Calculated properties

- orthorhombic As3 La1 O9 (#20): DFT (PBEsol) volume per atom 16 Å3/atom
- tetragonal Co1 N1 O2 Sr1 (#123), +0.8% strain applied along the [110] axis: DFT (PBEsol) volume per atom 11 Å3/atom
- rhombohedral ordered Ge₀.₃Si₀.₇ (#160), pressure: 6 GPa: MACE-MPA-0 (machine-learned potential) volume per atom 20 Å3/atom
- Sn2GeC (P-4m2), +1% biaxial strain in the (001) plane: DFT (PBE) volume per atom 23 Å3/atom
- cubic Ba₂YTaS₆ (barium yttrium tantalum sulfide) (#225), pressure: 4 GPa: DFT (PBEsol) volume per atom 24 Å3/atom
- tetragonal Sr₃Hf₂SnO₉ (strontium hafnium tin oxide) (#123): DFT (r2SCAN) volume per atom 14 Å3/atom
- Cs2TeI6 (Fm-3m): MACE-MPA-0+D3(BJ) (machine-learned potential) volume per atom 45 Å3/atom
- ZrCl3 (P63/mcm), +0.8% biaxial strain in the (0001) plane: rev-vdW-DF2 volume per atom 27 Å3/atom [experiment: unstrained ZrCl3 (C2/m): volume 40.84 Å³/atom (diffraction)]
- rhombohedral ordered Ge₀.₇₅Si₀.₂₅O₂ (#148), +1.6% strain applied along the [1-100] axis: DFT (PBEsol) volume per atom 8 Å3/atom
- trigonal LaYAl₂O₆ (lanthanum yttrium aluminum oxide) (#164): DFT (PBEsol) volume per atom 13 Å3/atom
- rhombohedral ordered In₁.₅Ga₀.₅O₃ (#146), -1% isotropic strain within the (0001) plane: DFT (PBE) volume per atom 12 Å3/atom
- trigonal AuIn₂Sb₂ (gold indium antimonide) (#164), pressure: 0.5 GPa: SevenNet-l3i5 (machine-learned potential) volume per atom 25 Å3/atom
- orthorhombic C1 N1 Nb2 (#74): DFT (PBE) volume per atom 11 Å3/atom
- orthorhombic Cs₂S₃ (cesium sulfide) (#36), +1% isotropic strain within the (010) plane: DFT (PBEsol) volume per atom 33 Å3/atom [experiment: unstrained Cs2S3 (Cmc21): volume 34.21 Å³/atom (diffraction)]
- tetragonal Cl4 F2 Li3 Sc1 (#139): PET-MAD-S 1.6 (machine-learned potential) volume per atom 25 Å3/atom
- tetragonal SrHfO₃ (#140): DFT (PBE) volume per atom 14 Å3/atom
- In3AlP2As2 (Pmm2), Pmm2 order: PET-OMat-S (machine-learned potential) volume per atom 26 Å3/atom
- L10 NiFe: MACE-MPA-0 (machine-learned potential) volume per atom 11 Å3/atom [experiment: volume 11.49 Å³/atom (diffraction)]
- orthorhombic TiO₂ (titanium oxide) (#62): MACE-MPA-0 (machine-learned potential) (remark: doubtful) volume per atom 17 Å3/atom [experiment: TiO2 (P42/mnm): volume 10.39 Å³/atom (diffraction)]
- Ni3CuIn2 (P-6m2): DFT (PBE) volume per atom 14 Å3/atom
- trigonal HfTe₂ (hafnium telluride) (#164), -2% isotropic strain within the (0001) plane: rev-vdW-DF2 volume per atom 30 Å3/atom
- monoclinic Ti-Nb-Ru compound Ti₃Nb₂Ru₅ (#10), +0.8% strain applied along the [100] axis: MACE-MPA-0 (machine-learned potential) volume per atom 15 Å3/atom
- Nb3V2CN4 (Amm2), +4.5% biaxial strain in the (010) plane: DFT (r2SCAN) volume per atom 11 Å3/atom
- monoclinic ordered Zn₀.₅Cd₀.₅In₂Se₄ (#5): PET-OMat-S+D3(BJ) (machine-learned potential) volume per atom 28 Å3/atom
- B20 MnSi (P213): SevenNet-l3i5 (machine-learned potential) volume per atom 12 Å3/atom [experiment: volume 11.82 Å³/atom (diffraction)]
- CdNiSeTe (Cm): PET-OMat-S (machine-learned potential) volume per atom 26 Å3/atom
- tetragonal Ca3 Cl2 Cu2 O4 (#139), -0.5% isotropic strain within the (001) plane: DFT (PBE) volume per atom 15 Å3/atom
- zinc-blende AlAs (F-43m), +0.75% biaxial strain in the (001) plane: PET-OMat-S+D3(BJ) (machine-learned potential) volume per atom 23 Å3/atom [experiment: unstrained AlAs (F-43m): volume 22.67 Å³/atom (diffraction)]
- InGaAlSb3 (P3m1): DFT (PBEsol) volume per atom 31 Å3/atom
- rhombohedral LiGaS₂ (lithium gallium sulfide) (#166): SCAN volume per atom 16 Å3/atom [experiment: LiGaS2 (Pna21): volume 19.90 Å³/atom (diffraction)]
- tetragonal KLaRu₂O₆ (potassium lanthanum ruthenium oxide) (#121), +0.75% isotropic strain within the (001) plane: DFT (PBEsol) (remark: doubtful) volume per atom 12 Å3/atom
- rhombohedral S1 Sn1 Te1 (#160), pressure: 2 GPa: rev-vdW-DF2 volume per atom 26 Å3/atom